{"formula": "SrSiAs2(110) surface", "sg": "I-42d", "case": "5.0 Å slab", "xc": "HSE06", "theoretical bandgap energy [eV]": 1.8}
{"formula": "ZrAuCu4", "sg": "F-43m", "case": "neutral copper-on-gold antisite, 24 atoms per supercell", "xc": "HSE06", "mean density of states in a window of roughly ±0.4 eV centred on E_F [states/eV per atom]": 0.348}
{"formula": "PrAu2Si2", "sg": "I4/mmm", "xc": "MACE-MPA-0 (machine-learned potential)", "volume [Å³/atom]": 20, "experiment": "volume 18.87 Å³/atom (diffraction)"}
{"formula": "Mg3Sn2ZnO6", "sg": "Pm", "case": "neutral Sn vacancy (site 1 of 2), 24-atom cell", "xc": "r2SCAN+D3(BJ)", "theoretical largest spacing between adjacent energy levels near the Fermi level [eV]": 1.395, "theoretical HOMO-LUMO energy gap ΔE_HL [eV]": 0.917}
{"formula": "Fe2CoGa", "sg": "P4/mmm", "case": "silicon substituting for gallium, 1 out of 8", "xc": "PET-OMat-S (machine-learned potential)", "ΔE_sub [eV]": -0.6}
{"formula": "WSi4C5", "sg": "R3m", "case": "Nb substituting for W, 1 in 4", "xc": "vdW-DF-cx", "mean density of states in a window of roughly ±0.4 eV centred on E_F [states/eV per atom]": 0.216}
{"formula": "TaGe", "sg": "F-43m", "xc": "HSE06", "mean density of states in a window of roughly ±0.4 eV centred on E_F [states/eV per atom]": 0.542}
{"formula": "MgLiCuSiSTe3", "sg": "P1", "xc": "BEEF-vdW", "remark": "doubtful", "effective mass of electrons [m_0]": 0.22}
{"formula": "Zr4InGeN2", "sg": "P-6m2", "xc": "MACE-MPA-0 (machine-learned potential)", "remark": "without LO-TO splitting", "highest Γ-point phonon frequency [cm-1]": 430}
{"formula": "Ni6BSi2", "sg": "P31m", "case": "neutral silicon vacancy, 27 atoms per supercell", "xc": "r²SCAN", "average displacement of first-nearest-neighbor atoms away from the defect site [Å]": 0.016, "maximum displacement of a host atom from its unrelaxed position [Å]": 0.255}
{"formula": "InGaP2", "sg": "P-4m2", "case": "neutral P-on-In antisite (site 1 of 2), 32-atom cell", "xc": "PBEsol", "remark": "doubtful: the cell, or its vacuum, may be too small for this result", "theoretical largest spacing between adjacent energy levels near the Fermi level [eV]": 0.358, "theoretical HOMO-LUMO energy gap ΔE_HL [eV]": 0.358, "experiment": "undoped Ga0.5In0.5P (alloy, F-43m): band gap 1.9 eV (298 K, direct, random alloy (disordered Ga/In))"}
{"formula": "Zr3Pd4", "sg": "R-3", "xc": "r²SCAN", "mean density of states in a window of roughly ±0.4 eV centred on E_F [states/eV per atom]": 0.708}
{"formula": "W5GeSi9", "sg": "I4mm", "case": "niobium substituting for tungsten (site 1 of 5), 20% Nb-doped", "xc": "HSE06", "mean density of states in a window of roughly ±0.4 eV centred on E_F [states/eV per atom]": 0.141}
{"formula": "epsilon-FeSi", "sg": "P213", "case": "V substituting for Si, 1 in 16", "xc": "SevenNet-l3i5 (machine-learned potential)", "ΔE_sub [eV]": 0.7}
{"formula": "Rh4Al", "sg": "I4/m", "xc": "r²SCAN", "mean density of states in a window of roughly ±0.2 eV centred on E_F [states/eV per atom]": 0.943}
{"formula": "AgAuS2", "sg": "P-1", "xc": "PBEsol", "mean density of states in a window of roughly ±0.4 eV centred on E_F [states/eV per atom]": 0.168}
{"formula": "Ag2Zn8Ga", "sg": "C2/m", "xc": "PBEsol", "lowest q = 0 optical phonon frequency ν_opt (minus sign if imaginary) [cm-1]": 54.84}
{"formula": "monoclinic zinc diarsenide", "xc": "PET-MAD-S 1.6+D3(BJ) (machine-learned potential)", "volume [Å³/atom]": 23, "experiment": "volume 23.29 Å³/atom (diffraction)"}
{"formula": "ReTe2 (rhenium ditelluride)", "sg": "P-1", "case": "atomically thin sheet, number of layers: 2", "xc": "MVS", "CBM depth below vacuum [eV]": 4.0}
{"formula": "BaMg3La2(101) surface", "sg": "P4/mmm", "case": "11.4 Å slab", "xc": "r2SCAN+D3(BJ)", "remark": "doubtful: it includes the strain energy of another functional's geometry", "surface energy σ [J m-2]": 0.9}
{"formula": "Cu2Cr3AsS8", "sg": "R-3m", "case": "neutral chromium-on-copper antisite, 28 atoms per supercell", "xc": "PBEsol", "mean density of states in a window of roughly ±0.4 eV centred on E_F [states/eV per atom]": 0.276, "spin polarisation near the Fermi level [%]": 73.85, "net magnetic moment of the simulation cell (spin only) [μ_B]": 19.02, "maximum local spin moment [μ_B]": 2.706}
{"formula": "Ti2MnPt2CuAl2", "sg": "P-4m2", "case": "Ge substituting for Al, 1 in 8", "xc": "HSE06", "mean density of states in a window of roughly ±0.4 eV centred on E_F [states/eV per atom]": 0.171}
{"formula": "In8Te2Se3S3", "sg": "Cm", "xc": "HSE06+D3(BJ)", "theoretical bandgap energy [eV]": 1.2}
{"formula": "Ge3Si", "sg": "Pmc21", "case": "(010) surface, 20.6 Å film, hydrogen-capped", "xc": "PBEsol", "theoretical E_g^dir [eV]": 0.452}